Computed values

Within r2SCAN meta-GGA, Pb2CdS3 (Immm) is found to have a hole effective mass (harmonic mean over directions) of 0.299 m_0.
r-BN (R3m) was studied in rVV10, where its hole effective mass (harmonic mean over directions) equals 0.940 m_0.
Within r2SCAN meta-GGA, Co5Ge3 (Cmmm) (remark: doubtful) is found to have a mean atomic volume of 12 Å³ per atom.
Within HSE06 hybrid DFT, MoSn3Se8 (P3m1) (remark: doubtful: it includes the strain energy of another functional's geometry) is found to have a ΔH_f of -0.3 eV per atom.
In2S2Te (R3m) (-1.5% uniaxial strain along [0001]) was studied in r²SCAN+D3(BJ), where its average DOS within approximately ±0.2 eV of the Fermi level equals 0.225 states/eV per atom, its elastic strain energy equals 0.561 meV/atom and its tension-positive uniaxial stress equals -0.518 GPa.
cubic perovskite BaNpO3 was studied in HSE06 hybrid DFT (remark: doubtful), where its average DOS within approximately ±0.2 eV of the Fermi level equals 0.594 states/eV per atom and its spin polarization P close to the Fermi level equals 100 %.
Within r2SCAN meta-GGA, Ti5NbNi6 (Immm) is found to have an average DOS within approximately ±0.4 eV of the Fermi level of 0.906 states/eV per atom, a Voigt–Reuss–Hill shear modulus of 40.87 GPa, a modulus of elasticity (Hill average) of 113.8 GPa, a Poisson's ratio (Hill) of 0.392, a polycrystalline longitudinal sound velocity of 5.708 km/s and a transverse acoustic velocity v_T in polycrystalline form of 2.403 km/s.
Al2CoSn (P6_3/mmc) was studied in PBEsol+DMFT, where its maximum long-time d-shell magnetic moment in the paramagnetic phase equals 0.087 μB, its maximum short-time (τ = 0) d-shell moment equals 1.351 μB and its QP mass enhancement equals 1.172.
VIr4Si5 (P3m1) was studied in HSE06 hybrid DFT, where its calculated energy gap equals 0.0 eV.
Within MACE-MPA-0 (machine-learned potential), Ti2MnFePt2Al2 (P-4m2) is found to have a ΔH_f of -0.7 eV per atom.
Within r2SCAN meta-GGA, Ni2Au (P-3m1) (on the lattice of Rh2Au) is found to have a polycrystalline longitudinal sound velocity of 3.100 km/s, a transverse acoustic velocity v_T in polycrystalline form of 1.540 km/s and a Debye temperature from elastic constants of 208.3 K.
Within HSE12, SrPb2Te3 (P-3m1) is found to have a calculated smallest valence-to-conduction band gap at the same k-point of 1.880 eV, a hole effective mass (harmonic mean over directions) of 0.260 m_0, a Voigt–Reuss–Hill shear modulus of 24.01 GPa, a modulus of elasticity (Hill average) of 60.01 GPa, an elastic stiffness c11 of 69.81 GPa and an elastic stiffness c12 of 19.03 GPa.
GaBSb2 (R3m) was studied in r2SCAN meta-GGA, where its mean atomic volume equals 23 Å³ per atom.
MnFe (P-3m1) was studied in RPA@PBEsol (remark: doubtful: it includes the strain energy of another functional's geometry), where its ΔH_f equals 0.2 eV per atom.
Within PET-MAD-S 1.6+D3(BJ) (machine-learned potential), carbon disulfide (P4_2/mnm) (at 1.5 GPa) (remark: without LO-TO splitting) is found to have a maximum zone-center phonon frequency (no LO-TO splitting) of 1531 1/cm. As measured, CS2 (Cmce) at ambient pressure has a highest zone-centre phonon of 1530 cm⁻¹ (ATR infrared).
Hf2VS5Te (P3m1) (on the lattice of Hf2TaS5Te) was studied in r2SCAN meta-GGA, where its average DOS within approximately ±0.2 eV of the Fermi level equals 0.319 states/eV per atom, its spin polarization P close to the Fermi level equals 77.72 % and its highest spin magnetic moment among all atomic sites equals 1.405 μB.